| compound | space group | system | functional | remark | result | experimental value |
|---|---|---|---|---|---|---|
| Ba₂ScTaO₆ | P4/mmm, No. 123 | - | DFT-PBEsol | - | atomic volume 13.8 Å³/atom | - |
| α-PbO2-type GeO₂ | - | - | r2SCAN+D3(BJ) | without LO-TO splitting | highest optical phonon frequency at Γ 829 cm⁻¹ | GeO2 (rutile, P42/mnm): highest zone-centre phonon = 870 cm⁻¹ (single crystal, nonpolarized backscattering Raman) |
| SrPbTi2O6 | I-42m | +3% uniaxial strain along [001] | DFT-PBE | - | total energy per atom referenced to zero strain 6.661 meV per atom; uniaxial stress (tension positive) 5.567 GPa | - |
| VMoC₂ | P4/mmm, No. 123 | fixed TaMoC₂ cell | optB88-vdW | - | computed band gap 0.00 eV | - |